Simulation summary

compound, space group, case, observed, method, result
ordered Sn₀.₂₅Si₀.₇₅O₂, R3m, -, -, DFT (PBEsol), average electron effective mass 0.77 m0
GeSi3, P3m1, at 2 GPa, -, SevenNet-l3i5 (machine-learned potential), volume 21 Å³ per atom
FeNiB, Ima2, -, -, DFT (PBE), magnetization M 0.7 μB per atom
Ca₂AsVO₆, Cmc2₁, -, -, PBE+U, maximum spin magnetic moment on a single atom 1.860 μ_B
hcp Ti, -, -, volume = 17.64 Å³/atom (diffraction), spline MEAM (force field), volume 17 Å³ per atom
Hf₂TiCN₂, I4mm, "(001) biaxial strain, ε = -0.5%", -, DFT (PBEsol), lattice parameter a 3.138 angstrom; c-axis length 13.35 angstrom; mass per unit volume 11.24 g/cm³; mean nearest-neighbour distance 2.172 angstrom; minimum first-shell distance around Hf 2.176 angstrom; distance from hafnium to the furthest atom in its first coordination sphere 2.355 angstrom
PbZrO₃, P4mm, -, "PbZrO3 (Pbam): volume = 14.25 Å³/atom (300 K, diffraction)", SevenNet-0+D3(BJ) (machine-learned potential), volume 15 Å³ per atom
Ni2InSb, Pmma, -1% uniaxial strain along [001], -, DFT (PBE), volume 18 Å³ per atom
InGaN2, P-4m2, -2% biaxial strain in the (001) plane, "In0.5Ga0.5N (alloy, wurtzite, P63mc): band gap = 1.75 eV (film, 295 K, optical absorption)", DFT (PBE), calculated band gap 0.2 eV
GaTe, P6₃mc, -, GaTe (C2/m): volume = 29.94 Å³/atom (diffraction), MACE-MPA-0+D3(BJ) (machine-learned potential), volume 29 Å³ per atom
alpha-CsCl, Pm-3m, -, "electronic permittivity = 2.6 (square of refractive index), refractive index = 1.64 (cubic, single crystal, at 589 nm, 298 K)", DFT (PBEsol), "relative permittivity εr (electronic contribution, averaged over directions) 2.984; long-wavelength index of refraction (isotropic average) 1.727; birefringence n∥ − n⊥ relative to the optic axis 0.000"
W3Ge2Si4, Cm, +0.75% biaxial strain in the (100) plane, -, DFT-LDA, energy difference ΔE with respect to the unstrained lattice 2.246 meV/atom; ⟨σ∥⟩ (tension positive) 3.990 GPa